DFT results

| crystal | space group | case | measured | method | remark | mean atomic volume [Å^3/atom] |
|---|---|---|---|---|---|---|
| Pb2SiC | Pmm2, No. 25 | - | - | rev-vdW-DF2 | - | 23.5 |
| ordered Ba0.5Sr0.5HfO3 | P4/mmm, No. 123 | - | - | LDA+U | - | 13.7 |
| Sb2Se2Te | R3m, No. 160 | - | volume = 28.79 Å³/atom (diffraction) | PBE+D3(BJ) | - | 27.9 |
| LuInSn | Imma | - | - | GGA-PBE | - | 26.2 |
| Ca4BiAs | I4mm, No. 107 | at 1 gigapascals | - | GGA-PBE | - | 30.4 |
| Zr5Nb2N7 | C2/m | - | - | r²SCAN | - | 11.7 |
| Fe4Co2PtNi | Amm2, No. 38 | ε_[100] = -3.6%, uniaxial | - | PET-OMat-S (machine-learned potential) | doubtful: it relaxed to a cell whose proportions differ from the given one's by over 8% | 12.0 |
| titanium orthosilicate (TiSiO4) | Cmmm, No. 65 | -1% isotropic strain within the (001) plane | - | r²SCAN | - | 9.0 |
| Li2La2Sn3Se10 | I4/mmm, No. 139 | at 4 gigapascals | - | PET-MAD-S 1.6 (machine-learned potential) | - | 22.9 |
| TaNb2V2N5 | R3m, No. 160 | at 8 gigapascals | - | PET-OMAD-S (machine-learned potential) | - | 9.5 |
| ordered HfSn0.5Si0.5O4 | I-4m2, No. 119 | -4.5% isotropic strain within the (110) plane | - | PET-OMAD-S (machine-learned potential) | - | 11.4 |
| WZr4C5 | R-3m | - | - | SevenNet-0 (machine-learned potential) | - | 12.5 |
| half-Heusler yttrium palladium bismuthide | - | ε_[110] = +1%, uniaxial | - | PET-MAD-S 1.6 (machine-learned potential) | - | 25.0 |
| C3Si2 | R3m, No. 160 | -3% isotropic strain within the (11-20) plane | - | MEAM (force field) | - | 8.4 |
| ordered In0.25Ga0.75Sb0.75As0.25 | Cm, No. 8 | - | - | PET-OMat-S (machine-learned potential) | - | 29.9 |
| CoAg | P3m1 | -1.5% biaxial strain in the (0001) plane | - | GGA-PBEsol | - | 13.4 |
| Y-123 (YBa2Cu3O7) | - | - | volume = 13.24 Å³/atom (diffraction) | r²SCAN | - | 13.2 |
| CGeSi10 | Cm, No. 8 | - | - | r²SCAN | - | 18.5 |
| AlB2N3 | P3m1, No. 156 | - | - | GGA-PBE | - | 7.5 |
| YRu2P2 | I4/mmm | - | - | r2SCAN+SOC | - | 15.6 |
| TiMoN | R3m | - | - | GGA-PBE | - | 12.3 |
| Fe5Co3 | Im-3m, No. 229 | +3% isotropic strain within the (111) plane | - | CHGNet 0.3.0 (machine-learned potential) | - | 12.0 |
| PbAlSiH | P3m1, No. 156 | - | - | r2SCAN+rVV10 | - | 18.6 |
| W3TaS6Se2 | Imm2 | - | - | GFN1-xTB (tight binding) | - | 17.1 |
| LiPd | P-6m2 | - | volume = 13.70 Å³/atom (diffraction) | GGA-PBE | - | 14.1 |
| ordered Ba2AsCl0.2Br0.8 | R-3m, No. 166 | - | - | PET-OMat-S (machine-learned potential) | - | 39.5 |
| MgPbS2 | Pmmn, No. 59 | - | - | PET-MAD-S 1.6 (machine-learned potential) | - | 22.3 |
| HfPtSe3Te | P3m1, No. 156 | -1% isotropic strain within the (0001) plane | - | optB88-vdW | - | 25.6 |
| YNi2B2C | I4/mmm | - | - | GGA-PBE | - | 10.9 |
| SnPb2SeTe2 | P-3m1, No. 164 | - | - | LDA | - | 30.2 |
| ordered InTe0.375Se0.375S0.25 | Pm, No. 6 | -1% isotropic strain within the (001) plane | - | r2SCAN+D3(BJ) | - | 30.8 |
| Ni3Ag3Sn2 | R3m, No. 160 | - | - | MACE-MPA-0 (machine-learned potential) | - | 16.1 |